compound	space group	system	functional	remark	result	measured
AlN3Ti4	P6_3/mmc	-	optB86b-vdW	-	isotropic modulus of rigidity 156 GPa; E_iso 374 GPa; polycrystalline Poisson's ratio ν 0.197; stiffness matrix element C11 419 GPa; stiffness matrix element C12 106 GPa; stiffness matrix element C13 108 GPa	shear modulus 127 GPa (polycrystal, 295 K, ultrasonic pulse-echo), Young's modulus 310 GPa (polycrystal, less than 1 vol% TiN), Poisson's ratio 0.22 (polycrystal, 295 K, ultrasonic pulse-echo)
celestine (O4SSr)	Pnma	-	PBEsol	-	mean atomic volume 12.7 Å³/atom	volume 12.79 Å³/atom (diffraction)
BaCuNd2O5	P4/mbm	-	HSEsol	-	static relative permittivity 20.1	static permittivity 22.1 (ceramic, microwave frequency)
zinc-blende GaP	F-43m	-	HSE06	-	TO(Γ) frequency 362 1/cm	zone-centre TO phonon 366 cm⁻¹ (table mostly at 300 K)
Rb	Im-3m	-	LDA	-	mean atomic volume 77.7 Å³/atom	volume 88.23 Å³/atom (77 K, diffraction)
CaIrO3	Cmcm	-	PBE	-	calculated VBM–CBM gap 0.00 eV	band gap 0.34 eV (post-perovskite, resistivity)
CInTi2	P6_3/mmc	-	r2SCAN	the same as without the splitting, since it is a metal in r²SCAN	highest phonon frequency as q → 0 including the nonanalytic term 632 1/cm	-
Ag5CsTe3	P4_2/mnm	-	BLYP	it relaxed far from the starting structure	mean atomic volume 33.0 Å³/atom	volume 27.51 Å³/atom (diffraction)
B2 GdRh	-	-	vdW-DF2	-	spin moment per Gd atom 6.95 μB; spin moment per Rh atom 0.11 μB	-
delafossite CrO2Pd	-	-	vdW-DF2	-	stiffness matrix element C33 404 GPa; stiffness matrix element C44 45.0 GPa; stiffness matrix element C66 66.7 GPa	-
wurtzite SZn	-	-	revTPSS	-	formation energy -0.72 eV atom⁻¹	SZn (phase not stated): formation enthalpy -205.98 kJ/mol, or -1.0674 eV/atom (298.15 K)
AlB2-type B2Cr	P6/mmm	-	LDA	-	spin moment per Cr atom 0.53 μB	ordered moment 0.5 μB (for Cr, in a cycloidal order, by neutron scattering, on a very thin sample)
Heusler Co2MnSn	-	-	rVV10	-	mean atomic volume 13.6 Å³/atom	volume 13.57 Å³/atom (diffraction)
Pb7O4(BO3)Br3	C2/c	on the r2SCAN structure	G0W0@HSE06	-	calculated direct band gap 3.61 eV	-
O3Pb2	P2_1/c	-	r2SCAN0	-	mean atomic volume 15.3 Å³/atom	volume 15.28 Å³/atom (diffraction)
AsCuPbS3	Pmn2_1	-	LAK	-	mean atomic volume 25.0 Å³/atom	volume 22.44 Å³/atom (diffraction)
Ba2Cu3O7Y	Pmmm	-	optB86b-vdW	-	mean atomic volume 13.2 Å³/atom	volume 13.33 Å³/atom (diffraction)
O18Pb2Se5V3	Pnma	-	PBE0	-	formation energy -1.45 eV atom⁻¹	-
PbF2	Fm-3m	-	PET-OMAD, Reuss's bound at 300 K, on a structure that the potential relaxed and DFT didn't	-	bulk modulus B0 64 GPa	bulk modulus 61 GPa (fluorite)
Al20LaV2	Fd-3m	-	BLYP	-	mean atomic volume 17.6 Å³/atom	volume 16.99 Å³/atom (293 K, diffraction)
AsISe	P2_1/c	-	LAK	-	formation energy -0.16 eV atom⁻¹	-
barite (BaO4S)	-	-	PBE0	-	mean atomic volume 14.7 Å³/atom	volume 14.45 Å³/atom (diffraction)
fcc Al	-	-	HSEsol	-	stiffness matrix element C44 34.8 GPa; stiffness matrix element C66 34.8 GPa	C44 28 GPa (fcc, single crystal, 300 K, literature measurements)
α-FeP4	-	-	HSEsol	-	calculated VBM–CBM gap 2.00 eV	band gap 0.32 eV (monoclinic, 300 K, thermal gap, twice the resistivity activation energy, resistivity vs temperature)